DFT results

Crystal; Symmetry; System; experiment; Functional; Remark; Result
TaNbN2; Fdd2, No. 43; -; -; PBEsol; -; "mean density of states in a window of roughly ±0.4 eV centred on EF 0.093 states/eV per atom; E − E(Pmm2 ordering) 0.426 meV atom⁻¹"
ScCu2; I4/mmm; at 5 GPa; -; RPBE; without LO-TO splitting; ω_max(Γ) 275 1/cm
molybdenum monophosphide; P-6m2, No. 187; +1% biaxial strain in the (10-10) plane; unstrained MoP (P-6m2): volume 14.35 Å³/atom (diffraction); SevenNet-l3i5 (machine-learned potential); -; atomic volume 14.7 Å³ per atom
Al2NP; R3m, No. 160; -; -; PET-OMat-S (machine-learned potential); -; ΔHf -0.70 eV/atom
calcite (calcium carbonate); -; -; volume 12.27 Å³/atom (diffraction); MACE-MPA-0 (machine-learned potential); -; atomic volume 12.6 Å³ per atom
VWSi4; C2/m, No. 12; +1% biaxial strain in the (001) plane; -; PBE; -; "lattice parameter a 8.544 Å; b 3.227 Å; cell length c 6.325 Å; theoretical density 7.140 g/cm^3; average nearest-neighbor distance 2.583 Å; minimum first-shell coordination distance d_min of V 2.575 Å"
polar orthorhombic hafnium(IV) oxide; Pca21, No. 29; -1.5% biaxial strain in the (001) plane; unstrained HfO2 (phase not stated): smallest direct gap 5.9 eV; HSE06@PBE; -; theoretical minimum vertical band gap 6.486 eV
KYS2; R-3m, No. 166; +1.5% uniaxial strain along [11-20]; unstrained KYS2 (R-3m): volume 25.54 Å³/atom (293 K, diffraction); r2SCAN; -; atomic volume 26.1 Å³ per atom